DFT results

According to DFT-PBE, CdPtF₆ (cadmium platinum fluoride) (R3̄) has a lattice parameter a of 5.300 angstrom and a length of lattice vector c of 14.64 angstrom. As measured, it has a = 5.116 Å (single crystal, X-ray diffraction).
At the DFT (LDA) level, P substituting for Se in rock-salt LaSe (Fm-3m) (1 in 16) shows a lattice parameter a of 5.981 angstrom, an average distance from the impurity site to the 6 nearest atoms of 2.917 angstrom and a relative variation of the volume per atom of -0.067 %.
According to DFT-r2SCAN, a scandium dopant on a titanium site (site 1 of 2) in C5 Si3 Ti2 (P3m1) (1 of 6 replaced) has a lattice parameter a of 3.178 angstrom, a length of lattice vector c of 13.26 angstrom, an average distance from the impurity site to the 4 nearest atoms of 2.159 angstrom and a relative variation of the volume per atom of 1.395 %.
According to PBE+D3(BJ), Si substituting for Al (site 2 of 4) in Al4Se3S (P3m1) (1 in 16) has a lattice parameter a of 3.673 angstrom, a length of lattice vector c of 16.03 angstrom, an average distance from the impurity site to the 4 nearest atoms of 2.410 angstrom and a relative variation of the volume per atom of -1.421 %.
According to DFT-PBEsol, a boron dopant on a nitrogen site in C3 Hf4 N1 (Cmmm) (1 of 4 replaced) has a lattice parameter a of 6.505 angstrom, a b of 9.199 angstrom, a length of lattice vector c of 3.254 angstrom, an average distance from the impurity site to the 6 nearest atoms of 2.329 angstrom and a relative variation of the volume per atom of 1.090 %.
At the DFT-PBEsol level, CoNi₄Si₁₀ (cobalt nickel silicide) (Immm) shows a lattice parameter a of 3.797 angstrom, a b of 5.352 angstrom and a length of lattice vector c of 18.96 angstrom.
According to DFT-PBE, Ge1 O7 Si1 Y2 (Cm) has a lattice parameter a of 6.986 angstrom, a b of 9.152 angstrom and a length of lattice vector c of 4.894 angstrom.
At the DFT-PBEsol level, Ge5 S1 Te4 (Cm) shows a lattice parameter a of 7.278 angstrom, a b of 4.090 angstrom, a length of lattice vector c of 16.70 angstrom, a crystal density of 6.100 g/cm³, a mean nearest-neighbor separation of 2.723 angstrom and a lattice parameter β (conventional cell) of 97.44 deg.
At the DFT-PBE level, LuAuGe (P63mc) shows a lattice parameter a of 4.444 angstrom, a length of lattice vector c of 7.170 angstrom, a crystal density of 12.04 g/cm³, a mean nearest-neighbor separation of 2.748 angstrom and a minimum interatomic distance of 2.649 angstrom. Measurements on LuAuGe (P63mc) find a = 4.378, c = 7.114 Å (X-ray diffraction).
According to DFT-PBEsol, SnGe3Te4 (Cm) has a lattice parameter a of 7.442 angstrom, a b of 4.220 angstrom and a length of lattice vector c of 14.13 angstrom.
At the DFT-PBEsol level, a sulfur dopant on a selenium site in Cd₃ZnSe₄ (cadmium zinc selenide) (P4̄3m) (1 of 16 replaced) shows a lattice parameter a of 5.956 angstrom, an average distance from the impurity site to the 4 nearest atoms of 2.492 angstrom and a relative variation of the volume per atom of -0.852 %.
At the DFT-PBEsol level, MnCoPtNi intermetallic (Pmm2) shows a lattice parameter a of 2.645 angstrom, a b of 3.580 angstrom, a length of lattice vector c of 5.184 angstrom, a crystal density of 12.44 g/cm³, a mean nearest-neighbor separation of 2.473 angstrom and a minimum interatomic distance of 2.424 angstrom.
At the DFT-PBEsol level, In₄GaP₅ (indium gallium phosphide) (R3m) shows a lattice parameter a of 4.095 angstrom and a length of lattice vector c of 50.25 angstrom.
At the DFT-PBE level, NaC (sodium carbide) (I4₁/acd) shows a lattice parameter a of 6.763 angstrom, a length of lattice vector c of 12.59 angstrom, a crystal density of 1.615 g/cm³, a mean nearest-neighbor separation of 1.934 angstrom and a minimum interatomic distance of 1.262 angstrom. In experiments on it, a = 6.757, c = 12.701 Å (diffraction) and the density is 1.575 g/cm³ (tetragonal).
According to r2SCAN+D3(BJ), Bi2 Sb4 Te9 (P1) has a lattice parameter a of 4.315 angstrom, a b of 10.67 angstrom and a length of lattice vector c of 11.43 angstrom.
At the PBE+D3(BJ) level, P substituting for Se (next to 2 Re and 1 W) in W3ReS6Se2 (Cm) (16.7% P) shows a lattice parameter a of 12.37 angstrom, a b of 3.176 angstrom, a length of lattice vector c of 10.94 angstrom, an average distance from the impurity site to the 3 nearest atoms of 2.424 angstrom and a relative variation of the volume per atom of -0.345 %.
According to r2SCAN+D3(BJ), 4Hb-TaSe2 (P63/mmc) has a lattice parameter a of 3.470 angstrom and a length of lattice vector c of 25.19 angstrom. When it is measured, a = 3.46, c = 25.18 Å (4H(b)).
At the DFT-r2SCAN level, a germanium dopant on a gallium site in ZB gallium(III) arsenide (6.25% Ge doping) shows a lattice parameter a of 5.691 angstrom, an average distance from the impurity site to the 4 nearest atoms of 2.509 angstrom and a relative variation of the volume per atom of 1.154 %.
At the DFT-PBE level, Cd substituting for In (site 2 of 2) in In2Ga3AlP6 (Cm) (25% Cd) shows a lattice parameter a of 13.31 angstrom, a b of 3.951 angstrom, a length of lattice vector c of 11.40 angstrom, an average distance from the impurity site to the 4 nearest atoms of 2.533 angstrom and a relative variation of the volume per atom of -0.398 %.
According to DFT-PBE, HfTaC2 (R-3m) has a lattice parameter a of 3.226 angstrom and a length of lattice vector c of 31.62 angstrom.
At the PBE+D3(BJ) level, Ga substituting for Si in ZnAl2SiO6 (P-3m1) (1 in 4) shows a lattice parameter a of 2.964 angstrom, a length of lattice vector c of 13.14 angstrom, an average distance from the impurity site to the 6 nearest atoms of 2.037 angstrom and a relative variation of the volume per atom of -2.885 %.
At the DFT-PBEsol level, Pb₃CdTe₄ (lead cadmium telluride) (R3̄m) shows a lattice parameter a of 4.481 angstrom and a length of lattice vector c of 43.71 angstrom.
According to DFT-PBEsol, Si1 Sn1 (Cm) has a lattice parameter a of 7.312 angstrom, a b of 4.224 angstrom and a length of lattice vector c of 17.58 angstrom.
According to DFT-PBEsol, Nb5Se4 (I4/m) has a lattice parameter a of 9.856 angstrom and a length of lattice vector c of 3.398 angstrom. Experimentally, it has a = 9.852 Å (298 K, powder X-ray diffraction).